Calculated properties

Ge2SbAsTe5 (P3m1) (-2.4% uniaxial strain along [1-100]) was studied in DFT-LDA (remark: doubtful: the gap is so narrow that the bands may be crossed or inverted), where its computed smallest direct gap equals 0.201 eV.
Within GW (G₀W₀@PBE), BeGeP2 (I-42d) is found to have a computed band gap of 1.55 eV.
Within vdW-DF-C09, In₃GaAs₃Sb (Pm) is found to have an energy of formation of -0.14 eV/atom.
Within DFT (PBE), Si₃P₄ (P6₃/m) (at p = 3 GPa) is found to have a change in volume of -3.641 %.
Cs₂SnCdI₆ (P4/m) was studied in DFT (PBE), where its density equals 4.526 g/cm³, its mean distance to the nearest neighbour equals 3.243 Å, its lattice constant a equals 8.525 Å, its lattice constant c equals 6.353 Å and its mean distance from the Cd site to its 6 nearest neighbours equals 3.055 Å.
RbAgGeF6 (P3m1) (-0.8% uniaxial strain along [0001]) was studied in DFT (PBE), where its lattice constant a equals 5.776 Å, its lattice constant c equals 5.310 Å, its density equals 4.113 g/cm³, its mean distance to the nearest neighbour equals 2.030 Å, its shortest distance from Ge to its first shell of neighbours equals 1.831 Å and its longest distance from Ge to its first shell of neighbours equals 1.845 Å.
In₂PI (R3̄m) (at p = 4.5 GPa) was studied in DFT (PBE), where its lattice constant a equals 4.076 Å, its lattice constant c equals 21.64 Å, its density equals 6.199 g/cm³ and its mean distance to the nearest neighbour equals 2.856 Å.
Within DFT (PBEsol), Y₂Al₂GeSi (Amm2) (at p = 16 GPa) is found to have a lattice constant a of 5.447 Å, a lattice constant b of 3.846 Å, a lattice constant c of 9.784 Å, a density of 5.387 g/cm³, a mean distance to the nearest neighbour of 2.622 Å and a shortest distance from Ge to its first shell of neighbours of 2.579 Å.
cubic perovskite LaAlO₃ (under uniaxial strain of -2% in the [001] direction) was studied in PET-OMat-S (machine-learned potential), where its volume equals 11.0 Å³/atom. When unstrained LaAlO3 (Pm-3m) is measured, the volume is 11.11 Å³/atom (diffraction).
Ta₂O₅ (Cmmm) (-2.4% [001] uniaxial strain, lateral dimensions fixed) was studied in HSE06@PBE, where its computed band gap equals 4.02 eV. Experiment gives unstrained Ta2O5 (phase not stated) a band gap of 3.9 eV.
SiO₂ (P6₄22) (biaxial ε∥ = +3%, (0001) plane) was studied in DFT (PBE) (remark: doubtful), where its hole mass (harmonic mean over directions) equals 2.594 m_e.
FePd (R3̄m) (biaxial ε∥ = -3%, (0001) plane) was studied in DFT (PBEsol), where its computed band gap equals 0.00 eV.
FeCoNi₂ (R3̄m) was studied in DFT (PBEsol), where its lattice constant a equals 2.457 Å, its lattice constant c equals 24.27 Å, its density equals 9.111 g/cm³, its mean distance to the nearest neighbour equals 2.457 Å, its shortest distance from Ni to its first shell of neighbours equals 2.457 Å and its longest distance from Ni to its first shell of neighbours equals 2.483 Å.
LiInO₂ (P4/nmm) was studied in PBE+D3(BJ), where its elastic constant C44 equals 31.53 GPa.
Within SCAN, L10 PtCo (P4/mmm) (remark: not the ground state) is found to have a net moment of 0.00 μB/atom. In experiments on it, the net moment is 1.2 μB/atom.
SnAl₂HfO₆ (P4/mmm) was studied in LAK (remark: doubtful: it includes the strain energy of another functional's geometry), where its energy of formation equals -2.69 eV/atom.